Computed values

NiPtFe (space group P3m1), ε_biax = -1% in the (0001) plane / LDA / density of states within about 0.2 eV of the Fermi level 0.892 states/eV per atom / mean Fermi velocity 3.872 10⁵ m/s / spin polarisation near the Fermi level -49.10 % / largest spin moment on one atom 2.647 μB
ReMoS2Te2 (space group Imm2), ε_biax = +2.4% in the (001) plane / r²SCAN / energy relative to the unstrained cell 5.645 meV/atom / mean in-plane stress, positive in tension 1.319 GPa
MgZn3O4 (space group P3m1), +3% biaxial strain in the (0001) plane, other dimensions held / PET-MAD-S 1.6 (machine-learned potential) / energy relative to the unstrained cell 20.39 meV/atom / mean in-plane stress, positive in tension 8.680 GPa
YAlO3 (space group R3) / PBE / density 4.415 g/cm³ / mean distance to the nearest neighbour 1.988 Å / lattice constant a 5.198 Å / lattice constant c 15.80 Å; vs experiment: YAlO3 (orthorhombic, Pnma): density 5.35 g/cm³ (single crystal, undoped)
metacinnabar (HgS) / optB88-vdW / longitudinal speed of sound in a polycrystal 3.090 km/s / transverse speed of sound in a polycrystal 1.310 km/s / elastic Debye temperature 146.4 K; vs experiment: HgS (cinnabar, P3121): longitudinal speed of sound 2.4 km/s, transverse speed of sound 1.27 km/s; HgS (phase not stated): Debye temperature 152 K (calorimetric, extrapolated to 0 K)
PbZrO3 (space group P4mm), -2.25% biaxial strain in the (001) plane / LDA / volume 13.9 Å³/atom; vs experiment: unstrained PbZrO3 (Pbam): volume 14.25 Å³/atom (300 K, diffraction)
ZnHg3SSe3 (space group R3m), at the lattice parameters of Cd3ZnSSe3 / PET-OMat-S (machine-learned potential) / elastic constant C44 14.19 GPa / Poisson's ratio (Hill average) 0.353 / longitudinal speed of sound in a polycrystal 3.219 km/s / transverse speed of sound in a polycrystal 1.534 km/s / elastic Debye temperature 170.7 K
Sn2Al2FeMn (space group P-4m2), ε_biax = -3.6% in the (001) plane / PBEsol / net moment 0.43 μB/atom
AgYOTe (space group P3m1) / LAK / density of states within about 0.2 eV of the Fermi level 0.243 states/eV per atom / mean Fermi velocity 2.734 10⁵ m/s
Ga5P2As2Sb (space group R3m), ε_biax = -1.6% in the (10-10) plane / PBE / calculated band gap 0.00 eV
MgCdSn2P4 (space group I-4), +2% biaxial strain in the (001) plane / PBEsol / mean electron mass 0.08 m_e
In3Ag5Cu2 (space group Pm), P = 1.5 GPa / PBE / calculated band gap 0.00 eV
ReSSe, two-dimensional crystal / r²SCAN (remark: doubtful: it includes the strain energy of another functional's geometry) / energy of formation -0.34 eV/atom
Ta2SrLi2Se7 (space group I4/mmm) / MACE-MPA-0 (machine-learned potential) / volume 23.4 Å³/atom
In4SbBi3 (space group I4mm) / LAK / density of states within about 0.4 eV of the Fermi level 0.277 states/eV per atom
La2NP (space group R-3m), ε_biax = -1% in the (0001) plane / PET-OMAD-S (machine-learned potential) / lowest optical phonon at the zone centre (negative if imaginary) -56.54 cm⁻¹
1:2 ordered perovskite Ta2CoBa3O9 / r²SCAN / density 7.928 g/cm³ / mean distance to the nearest neighbour 2.165 Å / lattice constant a 5.769 Å / lattice constant c 7.098 Å / mean distance from the Co site to its 6 nearest neighbours 2.113 Å; vs experiment: a = 5.775, c = 7.091 Å (hexagonal (trigonal) triple perovskite, 300 K, powder XRD)
ordered W0.5Mo0.5Se2 (space group P-6m2) / rev-vdW-DF2 / volume 20.6 Å³/atom
Sn2GeSiO8 (space group P2/m), ε_biax = +4.5% in the (001) plane, all other strains zero / PBE / hole mass (harmonic mean over directions) 2.837 m_e
face-centered cubic Co / PBE / net moment 1.69 μB/atom; vs experiment: saturation moment per atom 1.7 μB (fcc, approximate value)
MgIn (space group P4/mmm), -2% biaxial strain in the (110) plane / AM05 / lowest optical phonon at the zone centre (negative if imaginary) 145.2 cm⁻¹
GeSb (space group P4/mmm) / MACE-MPA-0 (machine-learned potential) / volume 25.4 Å³/atom
MgCdCl4, sheet / HSE06@PBE / electron affinity 3.12 eV
AcH2 (space group Fm-3m), -2.25% uniaxial strain along [111], other dimensions held / PBEsol / density of states within about 0.2 eV of the Fermi level 0.296 states/eV per atom / mean Fermi velocity 5.749 10⁵ m/s / energy relative to the unstrained cell 3.373 meV/atom / uniaxial stress, positive in tension -2.770 GPa
Re4KRbAs4 (space group C2/m) / LDA / lattice constant a 15.10 Å / lattice constant b 3.953 Å / lattice constant c 7.294 Å / density 9.124 g/cm³ / mean distance to the nearest neighbour 2.653 Å / β of the conventional cell 102.1 °
WNiO4 (space group P2/c), ε_biax = -0.75% in the (001) plane / mBJ / largest spin moment on one atom 1.791 μB; vs experiment: unstrained WNiO4 (P2/c): ordered moment 2.25 μB (single crystal, for Ni, single-crystal neutron diffraction)
NbP (space group Pnma) / PBEsol / density 6.491 g/cm³ / mean distance to the nearest neighbour 2.481 Å / lattice constant a 5.961 Å / lattice constant b 3.297 Å / lattice constant c 6.451 Å / mean distance from the Nb site to its 6 nearest neighbours 2.562 Å; vs experiment: NbP (β-NbP): density 6.48 g/cm³
SrO2 (space group I4/mmm), at the lattice parameters of BaO2 / GW (G₀W₀@PBE) / calculated smallest direct gap 4.853 eV
LuLaTa2O8 (space group P2) / PBE / mean distance from the La site to its 6 nearest neighbours 2.430 Å
MoP (space group P6_3/mmc), ε_biax = +1% in the (0001) plane / SevenNet-l3i5 (machine-learned potential) / volume 14.6 Å³/atom; vs experiment: unstrained MoP (P-6m2): volume 14.35 Å³/atom (diffraction)
AlTi5I2 (space group I4/mmm), -1% uniaxial deformation along [001] / PBE+D3(BJ) / lattice constant a 3.918 Å / lattice constant c 21.79 Å / density 5.163 g/cm³ / mean distance to the nearest neighbour 2.795 Å / shortest distance from I to its first shell of neighbours 2.867 Å / longest distance from I to its first shell of neighbours 2.867 Å
Si (space group C2/m) / PET-OMat-S (machine-learned potential) / lowest optical phonon at the zone centre (negative if imaginary) 105.4 cm⁻¹